DFT results

formula  space group  system  measured  method  result
TiCrAs  P-62m  compare: mixture  -  PBEsol  PBEsol equilibrium volume 13.61 Å^3/atom; energy of formation ΔEf (GGA-PBEsol) -0.658 eV/atom; maximum local magnetic moment (PBEsol) 0.00 μB
blue gold (AuIn2)  -  compare: elements  volume = 22.91 Å³/atom (diffraction), formation enthalpy = -18 kcal/mol, or -0.26 eV/atom (298.15 K)  PBEsol  PBEsol equilibrium volume 23.30 Å^3/atom; energy of formation ΔEf (GGA-PBEsol) -0.251 eV/atom
B1 hafnium(III) nitride  -  compare: structure  volume = 11.53 Å³/atom (diffraction), formation enthalpy = -88.2 kcal/mol (B1, 298 K)  PBEsol  PBEsol equilibrium volume 11.40 Å^3/atom; energy of formation ΔEf (GGA-PBEsol) -1.875 eV/atom
YAM (yttrium aluminium monoclinic)  -  compare: mixture  volume = 13.60 Å³/atom (293 K, diffraction)  PBEsol  PBEsol equilibrium volume 13.42 Å^3/atom; energy of formation ΔEf (GGA-PBEsol) -3.460 eV/atom
YGa2  #191  compare: elements  volume = 21.05 Å³/atom (diffraction), formation enthalpy = -204.3 kJ/mol (powder, high-temperature direct synthesis calorimetry)  PBEsol  PBEsol equilibrium volume 20.18 Å^3/atom; energy of formation ΔEf (GGA-PBEsol) -0.721 eV/atom
antiperovskite Sc3InN  Pm-3m  compare: mixture  volume = 17.60 Å³/atom (diffraction)  PBEsol  PBEsol equilibrium volume 17.22 Å^3/atom; energy of formation ΔEf (GGA-PBEsol) -1.234 eV/atom
MoRhP  #62  compare: mixture  -  PBEsol  PBEsol equilibrium volume 13.33 Å^3/atom; energy of formation ΔEf (GGA-PBEsol) -0.697 eV/atom
TaRe  #221  compare: elements  -  PBEsol  PBEsol equilibrium volume 15.94 Å^3/atom; energy of formation ΔEf (GGA-PBEsol) -0.406 eV/atom
La3SnI3  I4132  compare: elements  -  PBEsol  PBEsol equilibrium volume 37.13 Å^3/atom; energy of formation ΔEf (GGA-PBEsol) -1.226 eV/atom
NbRh6Be5  Immm  compare: mixture  -  PBEsol  PBEsol equilibrium volume 11.45 Å^3/atom; energy of formation ΔEf (GGA-PBEsol) -0.614 eV/atom